Calculated properties

Formula  Space group  Case  Theory  Remark  Result  measured
tetragonal Al2CaTe4  P4/nbm  (001) in-plane biaxial strain of +0.5%  DFT (PBEsol)  doubtful  mean electronic relative permittivity 8.695; long-wavelength refractive index (mean over directions) 2.949  -
rock-salt LaO  -  (001) in-plane biaxial strain of -3%  LAK  -  volume 17.0 Å³ per atom  -
cubic Ni3Au  Pm-3m  -  r²SCAN+SOC  -  density of states within about 0.2 eV of the Fermi level 1.401 states/eV per atom; largest spin moment on one atom 0.702 μB; largest orbital moment on one atom, in size 0.042 μB  -
monoclinic BiAlS2  P2/c  -  DFT (PBEsol)  -  energy of formation -0.81 eV per atom  -
corundum-type V2O3  R-3c  -3.6% (10-10) biaxial strain, out-of-plane dimension fixed  HSEsol  doubtful  computed band gap 0.47 eV  unstrained V2O3 (monoclinic, antiferromagnetic insulator, C2/c): band gap = 0.75 eV (single crystal, optical conductivity)
tetragonal SrC2  -  (001) in-plane biaxial strain of -3%  HSE06+BSE  -  binding energy of the lowest direct exciton 0.698 eV; refractive index at 589 nm with excitons 2.051  -
orthorhombic HgNa2Br2Cl2  Cmmm  -  r2SCAN meta-GGA  -  static permittivity 7.2  -
BeH2  I-42d  -3.6% uniaxial strain along [100], other dimensions held  GW (G₀W₀@HSE06)  -  computed band gap 7.57 eV  -
hexagonal LuFrS2  P6_3/mmc  using the FrLuSe2 cell parameters  r2SCAN meta-GGA  without LO-TO splitting  top optical phonon 256 cm⁻¹  -
triclinic Al2CdZnBr8  P1  -  DD-r²SCANH  -  computed band gap 4.86 eV  -
zinc-blende CdTe  F-43m  -  r2SCAN meta-GGA  -  volume 35.3 Å³ per atom  volume = 34.01 Å³/atom (diffraction)
AlGaP2O8  C2  -  HSE06 hybrid DFT  -  lowest optical phonon at the zone centre (negative if imaginary) 41.88 cm⁻¹  -